MgGa2SnN4 (I-42m) / HSE06 / theoretical bandgap: 2.4 eV
KLi2BO3 (Pnma) / r²SCAN / theoretical bandgap: 4.9 eV
Rb$_2$AgAu$_3$I$_8$ (#15) / HSE06 / theoretical bandgap: 1.1 eV
MgAl$_2$S$_4$ (#227) / GW (G0W0 from r²SCAN) / theoretical bandgap: 4.2 eV [lab value: MgAl2S4 (Pnma): band gap = 4.14 eV (single crystal, 300 K, optical energy gap)]
Hg$_8$Zn$_3$MnTe$_{12}$ (#1) / HSE06 / theoretical bandgap: 0.8 eV
Ga$_8$SbAs$_7$ (#216) / G0W0 with spin-orbit coupling / theoretical bandgap: 0.8 eV
Y2W2O7 (R3m) / HSE06 / theoretical bandgap: 0.1 eV
CaAl$_4$S$_7$ (#31) / HSE06 / theoretical bandgap: 4.5 eV
MgZn$_2$Se$_3$ (#9) / DD-r²SCANH with spin-orbit coupling / theoretical bandgap: 3.2 eV
CaGe$_4$O$_9$ (#5) / HSE06 / theoretical bandgap: 5.2 eV
Tc$_2$Co$_3$Al (#65), no spin / r²SCAN / theoretical bandgap: 0.0 eV
BiMg$_{15}$Si$_8$O$_{32}$ (#166) / r²SCAN0 / theoretical bandgap: 2.9 eV
In3AlSb4 (P-43m) / DD-RSH-CAM with spin-orbit coupling / theoretical bandgap: 0.7 eV
Hf$_2$MnIr (#225) / r²SCAN / theoretical bandgap: 0.0 eV
CsC$_2$N$_3$ (#57) / r²SCAN / theoretical bandgap: 4.8 eV
Nb3N2 (R-3c) / HSE06 / theoretical bandgap: 0.0 eV
OsSbSe (#14) / HSE06 / theoretical bandgap: 1.8 eV
Bi$_4$GeS$_7$ (#164) / HSE06 / theoretical bandgap: 1.1 eV
NiSbS (#198) / HSE06 / theoretical bandgap: 0.0 eV [lab value: band gap = 0 eV (metallic, no gap)]
CdAl$_4$As$_4$S (#160) / HSE06 / theoretical bandgap: 2.3 eV
MgAgSb (I-4c2) / HSE06 / theoretical bandgap: 0.3 eV [lab value: band gap = 0.16 eV (estimate from experiment)]
NaHgGe (#14) / r²SCAN / theoretical bandgap: 0.0 eV
Bi$_4$Te$_5$S (#8) / HSE06 / theoretical bandgap: 0.9 eV
RbAg$_5$Se$_3$ (#125) / r²SCANh / theoretical bandgap: 0.1 eV
Bi$_2$TiO$_5$ (#36) / DD-r²SCANH with spin-orbit coupling / theoretical bandgap: 4.0 eV
SrLa$_2$Se$_4$ (#122) / HSE06 / theoretical bandgap: 2.6 eV
Hf$_3$Tc$_2$Pd (#123) / PBEsol / theoretical bandgap: 0.0 eV
Zn$_3$Al$_2$Te$_6$ (#146) / HSE06 / theoretical bandgap: 2.5 eV
Ga$_{24}$Ge$_5$O$_{45}$(CO$_3$) (#1), no spin / r²SCANh / theoretical bandgap: 3.2 eV
Mg3Ni2Ga (Fd-3m) / r²SCAN / theoretical bandgap: 0.0 eV
Hg2Ge2AsP3 (C2) / HSE06 / theoretical bandgap: 0.5 eV
In$_{36}$IrTe$_{18}$Se$_{17}$ (#156) / r²SCAN+rVV10 / theoretical bandgap: 0.0 eV